Simulation summary

Task: estimate the HSE result for gallium at the silicon position (Ga_Si) (site 1 of 2) in trigonal HfSiC₂ [P3m1, trigonal] (25% Ga-doped) (remark: doubtful: the moment doesn't fit the electron count, so bands are partly filled on this k-mesh).
Answer: theoretical widest band gap in the vicinity of the Fermi level 0.661 eV, theoretical occupied-unoccupied gap 0.000 eV, net spin magnetic moment per cell 0.833 μ_B and largest single-site spin moment (m_max) 0.266 μ_B

Task: estimate the r²SCAN result for the (010) facet of monoclinic potassium antimonide (KSb₂) [C2/m, monoclinic] (film thickness 6.3 Å).
Answer: CBM depth below vacuum 2.32 eV

Task: estimate the GGA-PBE result for SnSi5Ge6 [Cm].
Answer: harmonic average of the effective mass of holes over crystal directions 0.102 m₀

Task: estimate the GGA-PBEsol result for hexagonal titanium monocarbide [P6₃/mmc, hexagonal].
Answer: mean atomic volume 11.8 Å³ per atom
In the lab, TiC (Fm-3m) shows a volume of 10.13 Å³/atom (diffraction).

Task: estimate the GGA-PBE result for the (001) surface of ScZn2 [I41/amd] (5.9 Å film).
Answer: surface energy per unit area 0.88 J/m²

Task: estimate the GGA-PBEsol result for the (010) surface of Ru2PtNi [C2/m] (8.1 Å film).
Answer: DOS within ~0.2 eV of E_F 1.745 states/eV per atom

Q: What does LDA give for the (110) facet of cubic tin [Fm-3m, cubic] (film thickness 5.1 Å)?
A: The DOS within ~0.2 eV of E_F is 0.673 states/eV per atom.

Q: What does MACE-MPA-0+D3(BJ) (machine-learned potential) give for a neutral vacancy on the gallium sublattice (V_Ga) (site 1 of 2) in rhombohedral indium gallium aluminum oxide (InGa₂AlO₆) [R3, rhombohedral] (40 atoms per supercell, pure elements as reference)?
A: The formation energy is 8.88 eV.

Q: What does PBEsol+D3(BJ) give for the (10-10) facet of wurtzite aluminum nitride (film thickness 5.4 Å)?
A: The CBM depth below vacuum is 3.14 eV.
Measurements on AlN (P63mc) find an electron affinity of 1.9 eV.

Task: estimate the GGA-PBE result for a neutral vacancy on the zinc sublattice (V_Zn) in cubic Zn₄S₃O [P-43m, cubic] (32 atoms per supercell, pure elements as reference).
Answer: formation energy 3.74 eV

Q: What does GGA-PBE give for monoclinic palladium nickel silicide (PdNiSi₂) [P2₁, monoclinic]?
A: The min. internuclear distance is 2.420 Å.

Q: What does LDA give for a sheet of monoclinic Pt₂SSe₃ [Pm, monoclinic] (1 monolayer) (remark: doubtful)?
A: The CBM depth below vacuum is 4.52 eV.

Task: estimate the GGA-PBE result for ZrSeTe [P3m1].
Answer: DOS within ~0.2 eV of E_F 0.263 states/eV per atom

Q: What does optB88-vdW give for a sheet of Mo2STe3 [Pmc21] (2 layers) (remark: doubtful)?
A: The CBM depth below vacuum is 3.74 eV.

Q: What does r²SCAN give for L12 TiPt₃ [Pm-3m, cubic]?
A: The a-axis length is 3.921 Å, the crystal density is 17.44 g/cm3, the average nearest-neighbor distance ⟨d_NN⟩ is 2.772 Å and the min. internuclear distance is 2.772 Å.
Experiment gives it a = 3.89 Å (L1_2).

Task: estimate the rev-vdW-DF2 result for the (110) surface of Ti2RuCu [P4/mmm] (6.5 Å film).
Answer: DOS within ~0.2 eV of E_F 0.993 states/eV per atom

Task: estimate the HSE06@PBE result for orthorhombic Sn₂SiGeO₈ [Immm, orthorhombic].
Answer: theoretical widest band gap in the vicinity of the Fermi level 3.396 eV and theoretical occupied-unoccupied gap 3.396 eV

Task: estimate the GGA-PBEsol result for the (11-20) facet of hexagonal CaCdAsBr [P-6m2, hexagonal] (film thickness 4.8 Å).
Answer: surface energy per unit area 0.13 J/m²

Q: What does HSE06@PBE give for the (0001) facet of α-quartz silicon dioxide (film thickness 9.1 Å)?
A: The ionisation energy is 9.75 eV.
In experiments on SiO2 (amorphous), the ionisation energy is 9.4 eV.

Task: estimate the GGA-PBEsol result for a neutral vacancy on the gallium sublattice (V_Ga) (site 2 of 6) in monoclinic gallium aluminum arsenide (Ga₆AlAs₇) [Cm, monoclinic] (42 atoms per supercell, pure elements as reference).
Answer: formation energy 3.15 eV

Task: estimate the r2SCAN+rVV10 result for nickel at the zinc position (Ni_Zn) (site 2 of 2) in monoclinic cadmium zinc oxide (CdZn₂O₃) [P2₁, monoclinic] (substituted fraction x = 1/8) (remark: doubtful: it includes the strain energy of another functional's geometry).
Answer: substitutional energy 1.68 eV

Task: estimate the GGA-PBEsol result for the (111) facet of fcc elemental silver (film thickness 12.0 Å) (remark: doubtful: it includes the strain energy of another functional's geometry).
Answer: surface energy per unit area 1.00 J/m²
In experiments on Ag (Fm-3m), the mean surface energy is 1.14 J/m² (crystal-vapor).

Task: estimate the r²SCAN result for the (010) facet of orthorhombic hafnium tantalum niobium carbide (HfTaNbC₃) [Imm2, orthorhombic] (film thickness 6.7 Å).
Answer: average nearest-neighbor distance ⟨d_NN⟩ 2.188 Å, geometric slab thickness excluding atomic radii 4.609 Å and min. internuclear distance 2.087 Å

Task: estimate the GGA-PBE result for Al2In4As5P [P1].
Answer: mean atomic volume 26.8 Å³ per atom

Task: estimate the r²SCAN result for a sheet of monoclinic In₃GaSe₃S [Pm, monoclinic] (number of layers: 3) (remark: doubtful).
Answer: ionisation energy 5.46 eV

Q: What does r²SCAN give for a neutral vacancy on the fluorine sublattice (V_F) in cubic perovskite potassium nickel trifluoride (supercell of 40 atoms)?
A: The average outward displacement of the defect's nearest neighbors is -0.047 Å and the maximum displacement of a host atom from its unrelaxed position is 0.087 Å.

Q: What does GGA-PBE give for the (10-10) facet of trigonal Pb₂SnSeTe₂ [P-3m1, trigonal] (film thickness 11.8 Å)?
A: The ionisation energy is 4.42 eV.

Task: estimate the RPBE result for a sheet of AlB₃N₄.
Answer: CBM depth below vacuum 0.83 eV

Q: What does HSE give for P substituting for S in Cs2MnS2 [Ibam] (25% P)?
A: The theoretical occupied-unoccupied gap is 0.511 eV, the net spin magnetic moment per cell is 9 μ_B and the largest single-site spin moment (m_max) is 4.247 μ_B.

Q: What does PET-OMAD-S+D3(BJ) (machine-learned potential) give for the (001) surface of LaNbO4 [I41/a] (11.5 Å film)?
A: The surface energy per unit area is 0.70 J/m².

Q: What does GGA-PBE give for the (110) surface of chalcopyrite CuGaS2 [I-42d] (3.8 Å film)?
A: The average nearest-neighbor distance ⟨d_NN⟩ is 2.233 Å, the geometric slab thickness excluding atomic radii is 2.646 Å and the min. internuclear distance is 2.223 Å.

Task: estimate the PBE+rVV10L result for Sn3SiC4 [P-43m] (remark: doubtful: it includes the strain energy of another functional's geometry).
Answer: ΔH_f 0.54 eV per atom